Q: What does LAK give for Hf2CN [C2/m] (at 3 GPa)?
A: The electronic density of states near the Fermi level (within about 0.2 eV) is 0.204 states/eV per atom.

Task: estimate the rVV10 result for C$_{12}$H$_{12}$Br$_{2}$Cl$_{2}$CuN$_{2}$ [P$\bar{1}$, no. 2].
Answer: ΔH$_{f}$ -0.2 eV/atom

Q: What does hybrid DFT (HSE06) give for CrSi2-type WAl$_{2}$ (at 4 GPa)?
A: The calculated E$_{gap}$ is 0.0 eV.

Q: What does OFR2 give for ZrCuAl [P$\bar{6}$2m, no. 189]?
A: The mean atomic volume is 16 Å^3/atom.

Task: estimate the rev-vdW-DF2 result for Ga2Te5 [Cmc21] (-0.8% uniaxial strain along [100]).
Answer: mean atomic volume 32 Å^3/atom

Task: estimate the DFT (r2SCAN) result for AgCuSnTe$_{3}$ [P2$_{1}$/m, no. 11].
Answer: minimum first-shell coordination distance d$_{min}$ of Sn 2.994 Å and longest Sn bond length in the first coordination shell 3.091 Å

Q: What does hybrid DFT (HSE06) give for Ti4Si3O [Cmmm]?
A: The ΔH$_{f}$ is -0.8 eV/atom.

Task: estimate the PET-OMat-S (machine-learned potential) result for rock-salt TiC [Fm-3m] (remark: without LO-TO splitting).
Answer: highest-frequency Γ mode without LO–TO splitting 467 1/cm

Q: What does vdW-DF2 give for Nb$_{3}$MoAl$_{4}$ [P$\bar{1}$, no. 2] (remark: doubtful: it includes the strain energy of another functional's geometry)?
A: The ΔH$_{f}$ is -0.1 eV/atom.

Task: estimate the DFT (r2SCAN) result for LaAuO$_{2}$ [Pnnm, no. 58] (+1.5% biaxial strain in the (010) plane).
Answer: mean atomic volume 17 Å^3/atom

Task: estimate the PET-OMat-S (machine-learned potential) result for A15 Zr$_{3}$Au (-3% biaxial strain in the (110) plane).
Answer: mean atomic volume 20 Å^3/atom
Measurements on unstrained Zr3Au (Pm-3n) find a volume of 20.64 Å³/atom (diffraction).

Q: What does DFT (LDA) give for orthorhombic MnCoGe?
A: The magnetic moment per atom is 1.1 μB/atom.
Measurements on it find a saturation moment per atom of 1.387 μB (polycrystal, 5 K, SQUID magnetometry).

Task: estimate the hybrid DFT (HSE06) result for Co$_{4}$Pt$_{3}$Ni$_{3}$ [P3m1, no. 156] (remark: doubtful: the cell isn't fully relaxed).
Answer: ΔH$_{f}$ -0.2 eV/atom

Q: What does DFT (LDA) give for Pt$_{5}$Au [Cmmm, no. 65]?
A: The electronic density of states near the Fermi level (within about 0.2 eV) is 1.423 states/eV per atom.

Task: estimate the evGW0@r2SCAN result for Cd$_{3}$PbSeTe$_{3}$ [P3m1, no. 156].
Answer: calculated minimum direct band gap 1.531 eV

Q: What does hybrid DFT (HSE06) give for O$_8$P$_2$SrTi [#164]?
A: The mean atomic volume is 13 Å^3/atom.
In experiments on O8P2SrTi (C2/c), the volume is 12.90 Å³/atom (293 K, diffraction).